Calculated properties

compound; space group; system; observed; theory; result
zinc blende indium bismuthide; -; -; InBi (P4/nmm): volume 29.88 Å³/atom (diffraction); r2SCAN; volume 39 Å³/atom
AlBN2; Pmn2_1, No. 31; +2% equibiaxial strain in (100); -; r2SCAN; theoretical band gap 4.5 eV
Rb3O4F; I4/mmm; -; -; AM05; density of states within about 0.2 eV of the Fermi level 1.444 states/eV per atom
In2GaAlP4; Pm; -3% uniaxial strain along [010]; -; PET-OMAD-S (machine-learned potential); "energy relative to the unstrained cell 6.150 meV/atom; uniaxial stress, positive in tension -2.906 GPa"